Band gap: theory against experiment

### arsenolite (As4O6)
| source | value | notes |
|---|---|---|
| HSE06 hybrid DFT | 5.40 eV | calculated |
| PBE0 | 6.15 eV | calculated |
| DFT-LDA | 3.86 eV | calculated |
| rev-vdW-DF2 | 4.02 eV | calculated |
| r2SCAN meta-GGA | 4.56 eV | calculated |
| expt. | 4.0 eV | senarmontite type |

### B2 CaHg
| source | value | notes |
|---|---|---|
| r2SCAN meta-GGA | 0.00 eV | calculated |
| v2-sregTM | 0.00 eV | calculated |
| DFT-LDA | 0.00 eV | calculated |
| DFT (PBE) | 0.00 eV | calculated |
| PBE+D3 | 0.00 eV | calculated |
| expt. | 0 eV | B2 (CsCl type), a metal, no gap |

### C18H10Cl2O2S2 (P-1)
| source | value | notes |
|---|---|---|
| mBJ | 1.83 eV | calculated |
| GW (G₀W₀@HSE06) | 3.23 eV | calculated |
| r²SCANh | 1.96 eV | calculated |
| r2SCAN meta-GGA | 1.46 eV | calculated |
| r²SCAN+D3(BJ) | 1.42 eV | calculated |
| expt. | 2.08 eV | optical gap, 295 K, optical spectroscopy |

### NbS2Cl2 (C2/m)
| source | value | notes |
|---|---|---|
| GW (G₀W₀@PBEsol) | 2.44 eV | calculated |
| DFT (PBE) | 1.32 eV | calculated |
| HSE06 hybrid DFT | 2.40 eV | calculated |
| PBE0 | 3.15 eV | calculated |
| DFT-LDA | 1.24 eV | calculated |
| expt. | 1.89 eV | single crystal, 298 K, indirect, optical absorption |